DFT results

formula	space group	system	functional	calculated energy gap [eV]	measured
HgCdSBr	Cmmm	-	HSE06, corrected for spin-orbit coupling	0.00	HgCdSBr (orthorhombic): band gap = 2.41 eV
VOCl	Pmmn	on the r2SCAN+U+rVV10 structure	HSE06 hybrid DFT	3.05	optical gap = 2.1 eV (roughly, at an unstated temperature, by optical absorption, on thin flakes)
3R-CuAlO2	-	-	DFT (PBEsol)	1.94	-
Ba3InS4Cl	I4/mcm	cell and ions relaxed in r2SCAN+rVV10	QSGW	5.14	-
Zn2PN3	Cmc2_1	-	optB86b-vdW	2.63	band gap = 3.8 eV (powder, 295 K, diffuse reflectance)
NaBa4Sb3O12	Im-3m	-	RPBE	1.52	-
pseudobrookite MgTi2O5	-	r²SCAN-relaxed geometry	HSE06 hybrid DFT	4.48	band gap = 3.4 eV (pseudobrookite)
Ba2B10O17	P-1	r²SCAN-relaxed geometry	HISS	8.58	-
δ-CsSnI3	-	cell and ions relaxed in r2SCAN+rVV10	HSE06 hybrid DFT	2.68	-
tetragonal CsAuCl3 perovskite	-	-	r²SCANh	1.40	-
NbI5	P-1	-	optB88-vdW	0.66	NbI5 (phase not stated): band gap = 1.0 eV
Pd3P2S8	P-3m1	cell and ions relaxed in r2SCAN+rVV10	CAM-B3LYP	5.46	optical gap = 2.0 eV (roughly, at 300 K, from a Tauc plot of transmittance, on an exfoliated single crystal)